## tistarite (Ti₂O₃), -1% uniaxial strain along [11-20]
PBE results
average lateral strain: 0.338 %

## Ga₃Ge [C2/m]
LDA results
average DOS within approximately ±0.2 eV of the Fermi level: 0.399 states/eV per atom

## Mo2CrN3 [R32]
PBE results
remark: doubtful: it includes the strain energy of another functional's geometry
energy relative to the ordered R-3 structure: 8.462 meV atom⁻¹

## Pt2Si [I4/mmm], +2.4% biaxial strain in the (110) plane
vdW-DF results
remark: doubtful: the differences between the cells may be largely numerical noise or rounding; without LO-TO splitting
ω_max(Γ): 276 1/cm

## tetragonal SrZrO₃, +1.2% biaxial strain in the (001) plane
CHGNet 0.3.0+D3(BJ) (machine-learned potential) results
strain-induced change in total energy: 2.949 meV atom⁻¹
mean in-plane normal stress in the tension-positive convention: 2.753 GPa

## Ag₃Cu₃Sn₂ [Pmm2], +3% shear strain between [010] and [001]
revPBE results
theoretical electronic band gap: 0.0 eV

## CoAuInBi [Pmn21]
r²SCAN results
cell volume per atom: 20 Å³/atom

## NiCuSn₂ [P3m1]
MACE-MPA-0 (machine-learned potential) results
E_form: -0.1 eV atom⁻¹

## 1T-TiSe₂, +2% biaxial strain in the (0001) plane
LDA results
lowest ω_opt(Γ) (< 0 if imaginary): 142.8 1/cm

## ZnSe
PBEsol results
volumetric mass density: 5.341 g/cm³
average nearest-neighbour interatomic distance: 2.443 Å
cell parameter a: 5.641 Å
average distance from the Zn site to its 4 nearest neighbors: 2.443 Å
measured: density 5.27 g/cm³ (Irtran 4), a = 5.668 Å (300 K)

## ScGaO₃ [R32]
r²SCAN results
theoretical electronic band gap: 4.6 eV

## Au
PBEsol results
incompressibility: 177 GPa
measured: bulk modulus 167 GPa (fcc, 298 K)

## MoTi3Nb2N6 [P4/mmm]
r²SCAN results
volumetric mass density: 6.995 g/cm³
average nearest-neighbour interatomic distance: 2.122 Å
cell parameter a: 3.063 Å
c: 12.89 Å
average distance from the Mo site to its 6 nearest neighbors: 2.184 Å

## InGaSSe [P3m1], +2.4% biaxial strain in the (0001) plane
MACE-MPA-0+D3(BJ) (machine-learned potential) results
cell volume per atom: 27 Å³/atom

## α-LiH2N [I-4], -1.5% biaxial strain in the (110) plane
r²SCAN results
remark: doubtful: two programs disagree under PBEsol
direction-averaged hole mass m_h (harmonic mean): 3.879 m0

## rock-salt AlN
CHGNet 0.3.0 (machine-learned potential) results
polycrystalline longitudinal sound velocity: 9.893 km/s
aggregate shear-wave velocity V_S: 5.787 km/s
Θ_D (elastic): 939.9 K
measured: AlN (P63mc): longitudinal speed of sound 11 km/s, transverse speed of sound 6.27 km/s (typical polycrystalline ceramic, density 3.23 g/cm3); AlN (wurtzite, P63mc): Debye temperature 1150 K

## CdTe, +1% biaxial strain in the (111) plane
bond-order (force field) results
cell volume per atom: 35 Å³/atom
measured: unstrained CdTe (F-43m): volume 34.01 Å³/atom (diffraction)

## W₂S₃Te [P3m1], P3m1 order with 20% unlike pairs
HSE06 results
theoretical electronic band gap: 1.0 eV

## TiCrN₂ [P-3m1]
PET-OMat-S (machine-learned potential) results
cell volume per atom: 9 Å³/atom

## Mn5Si3 [P63/mcm], -3% biaxial strain in the (0001) plane
PBEsol results
theoretical electronic band gap: 0.0 eV
measured: unstrained Mn5Si3 (P63/mcm): band gap 0 eV (metallic, no gap)

## half-Heusler LuNiSb
PBEsol results
volumetric mass density: 9.983 g/cm³
average nearest-neighbour interatomic distance: 2.678 Å
cell parameter a: 6.184 Å
average distance from the Lu site to its 4 nearest neighbors: 2.678 Å
measured: a = 6.219 Å (diffraction)

## ZrTiO₄ [P2/c], -1% biaxial strain in the (010) plane
PBE results
theoretical E_g (direct): 2.803 eV
measured: unstrained ZrTiO4 (alloy, Pbcn): band gap 3.65 eV (diffuse reflectance at room temperature)

## MnZnO2 [P3m1]
PBE+U results
remark: not the ground state
magnetic moment per atom: 1.2 μB per atom

## BaMgS₂O₇ [Ama2]
PBE results
remark: doubtful
direction-averaged hole mass m_h (harmonic mean): 2.264 m0